Computed values

Q: What does Slack's formula on r²SCAN+rVV10's elastic constants give for CdGaSbTe (Pmn21)?
A: The lattice thermal conductivity at room temperature from the Slack model is 2.3 W m-1 K-1.

Task: estimate the Slack's formula on r²SCAN+U's elastic constants result for Ba16Sc7TiMo8O48 (Fmm2).
Answer: lattice thermal conductivity at room temperature from the Slack model 4.8 W m-1 K-1

Task: estimate the Slack's formula on r²SCAN+rVV10's elastic constants result for PtGeTe (P213).
Answer: lattice thermal conductivity at room temperature from the Slack model 10.9 W m-1 K-1

Q: What does Slack's formula on r²SCAN+rVV10's elastic constants give for stannite Cu2HgSiTe4 (I-42m)?
A: The lattice thermal conductivity at room temperature from the Slack model is 2.1 W m-1 K-1.

Task: estimate the Slack's formula on r²SCAN's elastic constants result for PbMg26Se27 (Fm-3m).
Answer: lattice thermal conductivity at room temperature from the Slack model 3.4 W m-1 K-1

Q: What does Slack's formula on r²SCAN's elastic constants give for Sc6MoO12 (R-3)?
A: The lattice thermal conductivity at room temperature from the Slack model is 7.3 W m-1 K-1.

Task: estimate the Slack's formula on r²SCAN+rVV10's elastic constants result for Cs6MgO4 (P63mc).
Answer: lattice thermal conductivity at room temperature from the Slack model 0.1 W m-1 K-1

Task: estimate the Slack's formula on r²SCAN+rVV10's elastic constants result for sulvanite copper niobium sulfide.
Answer: lattice thermal conductivity at room temperature from the Slack model 5.5 W m-1 K-1
Measurements on it find a thermal conductivity of 2.71 W/(m K) (polycrystal, 323 K, laser flash).

Task: estimate the Slack's formula on r²SCAN+U's elastic constants result for Ba16LaMn7O32 (C2/m).
Answer: lattice thermal conductivity at room temperature from the Slack model 2.0 W m-1 K-1

Task: estimate the Slack's formula on r²SCAN's elastic constants result for Al2AsP (P-4m2).
Answer: lattice thermal conductivity at room temperature from the Slack model 20.5 W m-1 K-1

Q: What does Slack's formula on r²SCAN's elastic constants give for NaCuZrSe3 (Pnma)?
A: The lattice thermal conductivity at room temperature from the Slack model is 0.7 W m-1 K-1.

Task: estimate the Slack's formula on r²SCAN+rVV10's elastic constants result for MgAl(HPO4)(PO4)·2H2O (P21).
Answer: lattice thermal conductivity at room temperature from the Slack model 3.1 W m-1 K-1